| compound | space group | case | theory | cell volume per atom [Å³ per atom] | lab value |
|---|---|---|---|---|---|
| cristobalite-type BPO4 | - | - | PET-OMat-S (machine-learned potential) | 11.0 | volume 10.38 Å³/atom (diffraction) |
| NaCd intermetallic | Pmmn | +2.4% axial strain in the [100] direction | PBEsol | 24.4 | - |
| Sn2ZnO3 (tin zinc oxide) | Cmm2 | under 6 GPa | PBE+D3(BJ) | 14.7 | - |
| ordered NiSi0.125Ge0.875 | Pm | ε_biax = +1.6% in the (001) plane | PBEsol | 13.1 | - |
| NaAgS (sodium silver sulfide) | Pnma | under 8 GPa | PBEsol+D3(BJ) | 16.1 | - |
| Na2CdGe (sodium cadmium germanide) | F-43m | - | PET-MAD-S 1.6 (machine-learned potential) | 21.2 | - |
| Pb3Mg2S4Se | Imm2 | - | PBEsol | 23.2 | - |
| AlGaNP | P3m1 | - | r2SCAN | 15.3 | - |